tetragonal La₂FeAlO₆ (space group P4/mmm) (at 6 GPa) was studied in DFT (PBE), where its atomic volume equals 10.9 Å³ per atom.
Within PET-OMat-S+D3(BJ) (machine-learned potential), rhombohedral MgZnO₂ (space group R3m) (+3% biaxial strain in the (0001) plane) is found to have an atomic volume of 12.5 Å³ per atom.
K4PbI6 (space group Pbam) (+3% uniaxial strain along [001]) was studied in SevenNet-l3i5 (machine-learned potential), where its atomic volume equals 45.2 Å³ per atom.
TiGeO4 (space group P21/c) (-1.5% uniaxial strain along [100]) was studied in rigid-ion Morse (force field), where its atomic volume equals 9.9 Å³ per atom.
Within DFT (PBEsol), In4Ga2N3As3 (space group Cm) is found to have an atomic volume of 19.4 Å³ per atom.
Sr2GaTaO6 (space group Fm-3m) was studied in PET-OMat-S+D3(BJ) (machine-learned potential), where its atomic volume equals 12.5 Å³ per atom. In the lab, Sr2GaTaO6 (I4/m) shows a volume of 12.27 Å³/atom (298 K, diffraction).
rhombohedral Bi was studied in DFT (PBEsol), where its atomic volume equals 34.3 Å³ per atom. Experimentally, it has a volume of 34.99 Å³/atom (4 K, diffraction).
Within EAM (force field), cubic WNi₂Al (space group Fm-3m) is found to have an atomic volume of 13.7 Å³ per atom.